First-principles data

formula & space group & case & theory & remark & result & experiment \\
\hline
monoclinic tungsten molybdenum telluride WMoTe$_{4}$ & Cm, No. 8 & at 1 GPa & GW (G0W0@PBE) & - & calculated minimum direct band gap 1.202 eV & - \\
tetragonal strontium cobalt tin oxide Sr$_{2}$Co$_{2}$SnO$_{7}$ & P$\bar{4}$2$_{1}$m, No. 113 & - & r2SCAN & - & max. atomic spin moment m$_{s}$ 2.870 μB & - \\
monoclinic magnesium manganese iron oxide Mg$_{3}$MnFeO$_{5}$ & Cm, No. 8 & - & PBE+U & - & formation energy per atom -2.52 eV atom⁻¹ & - \\
Sc4In3N7 & R3m & - & PET-MAD-S 1.6 (machine-learned potential) & - & V/N 11.8 Å3/atom & - \\
orthorhombic scandium aluminum niobium oxide ScAlNb$_{2}$O$_{8}$ & C222, No. 21 & +3.6% biaxial strain in the (010) plane & PBEsol & - & V/N 12.6 Å3/atom & - \\
BePbSTe & R3m & +2.4% uniaxial strain along [11-20], other dimensions held & vdW-DF-cx & doubtful & density of states within about 0.2 eV of the Fermi energy 0.273 states/eV per atom & - \\
Nb$_{3}$S$_{4}$Se$_{2}$ & - & isolated sheet & PBEsol & - & WF 5.89 eV & - \\
Ir2Si & P63/mmc & - & r2SCAN & doubtful: it includes the strain energy of another functional's geometry & formation energy per atom -0.31 eV atom⁻¹ & - \\
rhombohedral BePbSSe & R3m, No. 160 & - & AM05 & doubtful: it relaxed to a cell whose proportions differ from the given one's by over 8% & electron effective mass m* 0.46 mₑ & - \\
trigonal magnesium zinc oxide MgZn$_{3}$O$_{4}$ & P3m1, No. 156 & - & PBE & - & V/N 12.3 Å3/atom & - \\
rock-salt ScP & Fm-3m & at 12 GPa & PBEsol & - & V/N 16.4 Å3/atom & ScP (Fm-3m) at ambient pressure: volume 18.74 Å³/atom (diffraction) \\
SiC & P63/mmc & - & PBE & - & density of states within about 0.2 eV of the Fermi energy 0.114 states/eV per atom & - \\
orthorhombic Na$_{4}$Au$_{2}$SbAs & Amm2, No. 38 & +1.5% biaxial strain in the (100) plane & PBE & - & longest Au–neighbour distance in the first coordination sphere 2.954 Å; out-of-plane strain ε$_{⊥}$ for the (100) orientation -1.131 % & - \\
NaCl-type silver chloride & - & - & PBEsol & - & V/N 20.2 Å3/atom & volume 21.33 Å³/atom (diffraction) \\
Cr2As & P4/nmm & - & r2SCAN & doubtful & density of states within about 0.4 eV of the Fermi energy 0.800 states/eV per atom; max. atomic spin moment m$_{s}$ 2.356 μB & ordered moment 0.4 μB (Cu2Sb type, for Cr, site M(I)) \\
orthorhombic palladium cobalt silicide PdCo$_{7}$Si$_{4}$ & Pmm2, No. 25 & - & PET-OMat-S (machine-learned potential) & - & formation energy per atom -0.37 eV atom⁻¹ & - \\
trigonal Zn$_{2}$Mn$_{2}$SeTe$_{3}$ & P3m1, No. 156 & on the lattice of Cd2Mn2SeTe3 & PBE & - & density of states within about 0.2 eV of the Fermi energy 0.289 states/eV per atom; spin polarisation near the Fermi level -15.95 %; max. atomic spin moment m$_{s}$ 4.290 μB & - \\
trigonal Zn$_{4}$S$_{3}$Se & P3m1, No. 156 & - & r2SCAN+D4 & without LO-TO splitting & highest phonon wavenumber at q = 0 (without LO–TO splitting) 342 cm^-1 & - \\
cubic TiSiO$_{4}$ (titanium orthosilicate) & F$\bar{4}$3m, No. 216 & +1.2% shear strain between [110] and [001] & HSE06 & - & calculated electronic band gap 5.68 eV & - \\
TaSnC2 & P-4m2 & - & LDA & - & density of states at the Fermi level 0.438 states/eV per atom; Fermi-surface average of v$_{F}$ 4.937 10⁵ m/s & - \\
orthorhombic ScTaO$_{4}$ (scandium tantalate) & Pnc2, No. 30 & +0.8% uniaxial strain along [001] & r2SCAN & - & V/N 11.7 Å3/atom & - \\
orthorhombic Ga$_{3}$AlN$_{2}$As$_{2}$ & Cmm2, No. 35 & -0.5% biaxial strain in the (001) plane & PBEsol & - & longest Ga–neighbour distance in the first coordination sphere 2.064 Å; out-of-plane strain ε$_{⊥}$ for the (001) orientation 0.601 % & - \\
Th3B2C3 & P2/m & -1% uniaxial strain along [001] & PBEsol & - & V/N 15.3 Å3/atom & - \\
monoclinic ZnSnGe$_{2}$O$_{4}$ & Cm, No. 8 & - & rev-vdW-DF2 & - & V/N 13.8 Å3/atom & - \\